PBE+D3 predicts that CeRu4P12 (Im-3) has a volume of 15.1 Å³/atom.
As measured, Li2SiO3 (Cmc21) has a volume of 9.84 Å³/atom (diffraction). GGA-PBE gives Li2SiO3 (Cmc21) a volume of 10.1 Å³/atom.
When ZnWO4 (P2/c) is measured, the volume is 11.07 Å³/atom (293 K, diffraction). HSEsol predicts that monoclinic ZnWO4 has a volume of 10.7 Å³/atom.
Experimentally, V2O5 (Pmmn) has a volume of 12.91 Å³/atom (diffraction). r²SCAN gives α-V2O5 a volume of 12.7 Å³/atom.
In experiments on Li2MoO4 (R-3), the volume is 13.49 Å³/atom (150 K, diffraction). revPBE+D3 gives Li2MoO4 (R-3) a volume of 13.5 Å³/atom.
GGA-PBEsol predicts that α-KYbW2O8 has a volume of 12.9 Å³/atom.
revPBE+D3 gives CsCl-type CsBr a volume of 41.5 Å³/atom.
In experiments on HgTe (F-43m), the volume is 33.70 Å³/atom (diffraction). MS2 gives HgTe (F-43m) a volume of 34.3 Å³/atom.
BLYP gives LaIr3 (R-3m) a volume of 19.9 Å³/atom.
r2SCAN+D4 predicts that EuSe2 (I4/mcm) has a volume of 25.8 Å³/atom.
MS2 predicts that Pd2ZrGa (Fm-3m) has a volume of 16.3 Å³/atom.
In the lab, ZnAl2O4 (Fd-3m) shows a volume of 9.46 Å³/atom (diffraction). SCAN gives ZnAl2O4 spinel (Fd-3m) a volume of 9.4 Å³/atom.
When LiCaAlF6 (P-31c) is measured, the volume is 11.57 Å³/atom (diffraction). optB86b-vdW predicts that LiCaAlF6 (P-31c) has a volume of 11.7 Å³/atom.
HSE06+D3 predicts that antigorite m = 17 (Mg48Si34O85(OH)62) has a volume of 9.7 Å³/atom.
vdW-DF3-opt2 predicts that BaV2O6·H2O (P2_12_12_1) has a volume of 13.4 Å³/atom.
Experiment gives LaCuO2 (R-3m) a volume of 18.10 Å³/atom (diffraction). vdW-DF3-opt2 gives 3R-LaCuO2 a volume of 18.0 Å³/atom.
As measured, TlGaTe2 (I4/mcm) has a volume of 30.48 Å³/atom (diffraction). HSE gives TlGaTe2 (I4/mcm) a volume of 31.8 Å³/atom.
In experiments on P2Se5 (P21/c), the volume is 26.97 Å³/atom (295 K, diffraction). HSE gives P2Se5 (P2_1/c) a volume of 32.9 Å³/atom.
In the lab, Co (P63/mmc) shows a volume of 11.07 Å³/atom (diffraction). DFT-LDA predicts that hcp Co has a volume of 10.0 Å³/atom.
BLYP predicts that zinc-blende BeSe (F-43m) has a volume of 18.0 Å³/atom.
r²SCAN predicts that CdSiP2 (I-42d) has a volume of 21.2 Å³/atom.
GGA-PBE gives beta-HfB2O5 a volume of 8.7 Å³/atom.
As measured, BaNiF4 (Cmc21) has a volume of 14.59 Å³/atom (296 K, diffraction). BLYP gives BaNiF4 (Cmc2_1) a volume of 15.7 Å³/atom.
Experimentally, BaSm2CuO5 (Pnma) has a volume of 14.42 Å³/atom (diffraction). revPBE gives BaSm2CuO5 (Pnma) a volume of 15.2 Å³/atom.
Measurements on Ag7PbP3S12 (P21/c) find a volume of 21.37 Å³/atom (293 K, diffraction). PBE+D3 predicts that Ag7PbP3S12 (P2_1/c) has a volume of 20.9 Å³/atom.
Measurements on Na2Mg(CO3)2 (R-3) find a volume of 10.54 Å³/atom (diffraction). vdW-DF3-opt2 predicts that Na2Mg(CO3)2 (R-3) has a volume of 10.4 Å³/atom.
HSE predicts that FeSi-type PtAl has a volume of 14.4 Å³/atom.
vdW-DF2 predicts that spinel CdSc2S4 has a volume of 23.9 Å³/atom.
When LuB2 (P6/mmm) is measured, the volume is 11.26 Å³/atom (diffraction). GGA-PBE gives AlB2-type LuB2 a volume of 11.2 Å³/atom.
In experiments on Fe2VSn (Fm-3m), the volume is 13.23 Å³/atom (diffraction). HSEsol predicts that Fe2VSn (Fm-3m) has a volume of 13.7 Å³/atom.
Experiment gives TiNi (P21/m) a volume of 13.64 Å³/atom (diffraction). rVV10 predicts that B2 TiNi (Pm-3m) has a volume of 13.8 Å³/atom.
Measurements on Tl2Hg3Te4 (C2/c) find a volume of 31.42 Å³/atom (293 K, diffraction). vdW-DF-cx predicts that Tl2Hg3Te4 (C2/c) has a volume of 31.2 Å³/atom.